Calculated properties

- zinc-blende GaAs in F-43m, -1.2% biaxial strain in the (001) plane: DFT (PBE) strain-induced change in total energy 2.392 meV/atom, average of the two in-plane principal stresses (tension taken as positive) -1.323 GPa
- Cd1 Ge1 La1 in P63/mmc, in the unit cell of LaAuGe: r2SCAN meta-GGA DOS near EF (about ±0.2 eV) 0.769 states/eV per atom
- In1 P1, 6 GPa: DFT-LDA (remark: without LO-TO splitting) maximum zone-center phonon frequency (no LO-TO splitting) 331 cm^-1; vs expt.: In1 P1 (zinc blende (B3), F-43m) at ambient pressure: highest zone-centre phonon 306.9 cm⁻¹ (confocal micro-Raman)
- rock-salt MgS in Fm-3m: revPBE V/N 18.3 A^3/atom; vs expt.: volume 17.61 Å³/atom (diffraction)
- Cu1 La1 Si1 in P63/mmc: DFT (PBE) V/N 21.8 A^3/atom; vs expt.: volume 21.41 Å³/atom (diffraction)
- Pd2 Si1 in Fm-3m: DFT (PBE) lowest ω_opt(Γ) (< 0 if imaginary) 154.2 cm^-1
- hcp Ag in P63/mmc: DFT (PBEsol) (remark: without LO-TO splitting) maximum zone-center phonon frequency (no LO-TO splitting) 174 cm^-1
- rock-salt ScN, under biaxial strain of +1.5% in the (001) plane: r2SCAN meta-GGA strain-induced change in total energy 7.072 meV/atom, average of the two in-plane principal stresses (tension taken as positive) 6.394 GPa
- As1 C1 Ti2 in R-3m: r2SCAN meta-GGA DOS near EF (about ±0.2 eV) 0.587 states/eV per atom, mean Fermi speed 3.573 10⁵ m/s, G_Hill 87.14 GPa, E_VRH 224.6 GPa, elastic stiffness constant C11 269.4 GPa, elastic stiffness constant C12 133.1 GPa
- cubic ReO3 in Pm-3m, 20 GPa: DFT (PBEsol) lowest ω_opt(Γ) (< 0 if imaginary) 362.4 cm^-1
- B2 Ga1 N2 P1 in I-4m2: DFT-LDA V/N 9.4 A^3/atom
- B1 HfN: DFT (PBE) formation energy from the elements -1.75 eV atom⁻¹; vs expt.: formation enthalpy -373.6 kJ/mol (298 K, Kubaschewski thermochemical tables)
- Al1 Ga1 P2 in P3m1, +1% uniaxial deformation along [0001]: DFT (PBE) V/N 21.0 A^3/atom
- wurtzite BeO: DFT (PBEsol) G_Hill 154.1 GPa, E_VRH 374.6 GPa, elastic stiffness constant C11 437.7 GPa, elastic stiffness constant C12 127.3 GPa, elastic stiffness constant C13 91.28 GPa; vs expt.: shear modulus 162 GPa, Young's modulus 310 GPa (ceramic, 98% BeO), C11 460.6 GPa (single crystal, 300 K), C12 126.5 GPa (wurtzite, single crystal, 298 K, adiabatic), C13 88.48 GPa (single crystal)
- B2 TaMo: DFT (PBE) V/N 16.9 A^3/atom
- B2 NiAl, 7.5 GPa: PET-OMAD-S (machine-learned potential) isotropic aggregate VP 6.734 km s⁻¹, aggregate shear-wave velocity VS 3.390 km s⁻¹, Debye temperature (elastic) 505.3 K